DFT results

| Crystal | Symmetry | Case | Method | Remark | Result | expt. |
|---|---|---|---|---|---|---|
| mercury(II) telluride | #59 | - | N12 | - | average volume per atom 38.7 Å³ per atom | HgTe (F-43m): volume 34.01 Å³/atom (diffraction) |
| intermetallic HfAgCuIn | #216 | - | DFT (LDA) | - | average volume per atom 16.7 Å³ per atom | - |
| Al4As3In3P4 | #160 | under 2 GPa pressure | DFT (r2SCAN) | - | theoretical bandgap 1.17 eV | - |
| CSi11 | #25 | - | DFT (r2SCAN) | - | Debye temperature ΘD from the average sound velocity 695.1 K | - |
| intermetallic TiTaCr4 | #216 | (110) plane strained biaxially by -1% | DFT-PBEsol | without LO-TO splitting | maximum zone-center phonon frequency (no LO-TO splitting) 437 1/cm | - |
| ordered SnSb1.5As1.5 | #42 | - | DFT-PBEsol | - | E_f -0.01 eV atom⁻¹ | - |
| PdCu4Sb (palladium copper antimonide) | #216 | under 8 GPa pressure | DFT (LDA) | - | density of states within about 0.2 eV of the Fermi energy 0.364 states/eV per atom | - |
| VNbCN | P4/nmm | - | HISS+SOC | - | theoretical bandgap 0.00 eV | - |
| intermetallic LaAu5 | #191 | - | optB88-vdW | - | density of states within about 0.2 eV of the Fermi energy 0.539 states/eV per atom | - |
| BaSrCdAs2 (barium strontium cadmium arsenide) | #36 | - | PET-OMAD-S (machine-learned potential) | - | average volume per atom 29.6 Å³ per atom | - |
| CoAuP | P4/nmm | - | DFT-PBEsol | doubtful: the cell is unstable against strain in DFT | C11 5.91 GPa; C12 321.2 GPa; C13 161.5 GPa; C33 255.5 GPa; C44 -67.37 GPa | - |
| CdPb4S3Se2 | #107 | - | hybrid DFT (HSE06) | - | theoretical bandgap 0.76 eV | - |
| F2N2Zn | #12 | - | r2SCAN+D3(BJ) | - | E_f -1.49 eV atom⁻¹ | - |
| CsRbAgSb (cesium rubidium silver antimonide) | #40 | (001) plane strained biaxially by +1.5% | DFT-PBEsol | doubtful | average ε∞ 6.998; mean long-wavelength refractive index 2.645 | - |
| ordered Sn0.5Ge0.5 | #51 | under 6 GPa pressure | hybrid DFT (HSE06) | - | density of states within about 0.2 eV of the Fermi energy 0.020 states/eV per atom | - |
| intermetallic ScIrFeGa | #216 | - | MACE-MPA-0 (machine-learned potential) | - | average volume per atom 14.8 Å³ per atom | - |
| RbAgTiF6 (rubidium silver titanium fluoride) | #149 | - | DFT (LDA) | - | theoretical Eg (direct) 2.344 eV | - |
| MgSc2Se (magnesium scandium selenide) | #166 | - | DFT (r2SCAN) | without LO-TO splitting | maximum zone-center phonon frequency (no LO-TO splitting) 273 1/cm | - |
| SrSe3 (strontium selenide) | #113 | - | hybrid DFT (HSE06) | - | theoretical bandgap 2.02 eV | - |
| intermetallic MgMo2Rh3 | #123 | - | DFT (r2SCAN) | - | c-axis resistivity–mean free path product 9.663 10⁻¹⁶ Ω m² | - |
| Sr2CaS3 | P-3m1 | - | hybrid DFT (HSE06) | - | average volume per atom 26.0 Å³ per atom | - |
| Mo2GaC MAX phase | P63/mmc | - | hybrid DFT (HSE06) | without LO-TO splitting | maximum zone-center phonon frequency (no LO-TO splitting) 645 1/cm | - |
| intermetallic BaMgGa | #129 | - | DFT (r2SCAN) | - | crystallographic density Dx 4.178 g/cm^3; mean distance to the closest neighbouring atom 3.101 Å; lattice parameter a 4.772 Å; unit cell dimension c 8.076 Å; mean bond length between the Ga site and its 4 nearest neighbours 2.876 Å | - |
| carborundum | #44 | (001) in-plane biaxial strain of +3%, no out-of-plane cell relaxation | WC | - | theoretical bandgap 0.26 eV | unstrained SiC (α, P63mc): band gap 2.9 eV (indirect, approximate) |
| intermetallic MgHfIrAl | #216 | - | DFT (r2SCAN) | - | mh* (harmonic average over directions) 0.615 m0 | - |
| Pb2MgSnTe4 | R3m | - | hybrid DFT (HSE06) | - | theoretical bandgap 0.71 eV | - |
| Mg2BN2I | C2/c | - | DFT-PBEsol | - | mh* (harmonic average over directions) 1.314 m0; polycrystalline shear modulus in the Voigt-Reuss-Hill approximation 33.22 GPa; VRH-averaged elastic modulus E 85.92 GPa; polycrystalline Poisson's ratio ν (Hill average) 0.293; aggregate compressional wave velocity VP 5.577 km/s | - |
| cubic BaFeO3 | #221 | under 6 GPa pressure | sX-LDA | - | highest spin magnetic moment among all atomic sites 4.406 Bohr magnetons | - |
| LiNaO4Se | #82 | - | DFT-PBEsol | doubtful | mh* (harmonic average over directions) 7.530 m0 | - |
| strontium silicofluoride | #225 | - | DFT (LDA) | - | E_f -3.70 eV atom⁻¹ | - |
| Sc2Ni2Ge | Immm | +3% biaxial strain in the (010) plane | MS1 | - | density of states within about 0.2 eV of the Fermi energy 0.650 states/eV per atom | - |
| orthorhombic caesium tin bromide | #62 | - | PET-OMat-S (machine-learned potential) | - | lowest q = 0 optical phonon frequency ν_opt (minus sign if imaginary) -25.26 1/cm | - |